DFT results

When B3PN2 [Cmc21, orthorhombic] is calculated with GFN1-xTB (tight binding), the computed band gap E_g is 4.77 eV.
When a neutral As vacancy in Al4P3As [R3m] (32-atom cell) is calculated with DFT (PBE), the mean outward relaxation of the nearest neighbours around the defect is -0.180 Å and the greatest distance moved by any host atom is 0.183 Å.
We ran HSEsol on the (11-20) surface of SrCdF4 [R-3m] (7.9 Å film) and found that its electron affinity is 2.14 eV.
When Ru [Fm-3m, cubic] is calculated with WC, the mean density of states in a window of roughly ±0.4 eV centred on E_F is 1.121 states/eV per atom.
We ran PET-MAD-S 1.6 (machine-learned potential) on InAl2N3 [P3m1, trigonal] and found that its formation energy from the elements is -1.02 eV atom⁻¹.
We ran PET-MAD-S 1.6 (machine-learned potential) on Cu substituting for Zn in ZnSnPAs [Pmm2] (1 in 8) and found that its ΔE_sub is 0.90 eV.
When lime (CaO) is calculated with DFT (PBEsol), the V/N is 13.5 Å3/atom. When it is measured, the volume is 13.95 Å³/atom (298 K, diffraction).
When Li substituting for Zn (site 2 of 2) in CdZn2S3 [R3] (1 in 8) is calculated with DFT (PBE), the ΔE_sub is 0.46 eV.
We ran PET-OMat-S (machine-learned potential) on CuAu-ordered Al0.5Ga0.5N [P-4m2, tetragonal] and found that its V/N is 11.2 Å3/atom.
We ran PBE0@PBE on ordered In0.4Ga0.6P(100) surface [Imm2, orthorhombic] (6.0-Å-thick slab) and found that its electron affinity is 4.21 eV.
We ran LAK on a neutral Al-on-Sc antisite defect (site 1 of 2) in Sc4AlInN6 [Cmmm, orthorhombic] (relative to the pure elements, supercell of 24 atoms) (remark: doubtful: it includes the strain energy of another functional's geometry) and found that its energy of formation is 2.03 eV.
When MgCu(110) surface [P4mm, tetragonal] (6.6-Å-thick slab) is calculated with DFT (r2SCAN) (remark: doubtful), the mean density of states in a window of roughly ±0.2 eV centred on E_F is 0.426 states/eV per atom.
When a two-dimensional structure of β-GaS (N = 3 layers) is calculated with DFT (LDA), the electron affinity is 4.10 eV.
When ordered Ba0.5Ca0.5Cu2O2 [I-4m2, tetragonal] is calculated with rigid-ion Morse (force field) (remark: doubtful: it relaxed to a cell whose proportions differ from the given one's by over 8%), the V/N is 13.8 Å3/atom.
We ran PET-OMAD-S (machine-learned potential) on SrMg [Pm-3m, cubic] and found that its formation energy from the elements is -0.06 eV atom⁻¹.
When substitutional Si on the Ga site in GaAlO3 [R-3, rhombohedral] (with 12.5% silicon) is calculated with DFT (PBEsol), the lattice constant a is 4.896 Å, the c-axis length is 13.26 Å, the average of the 6 shortest interatomic distances from the doping site is 1.852 Å and the volume change per atom is 0.341 %.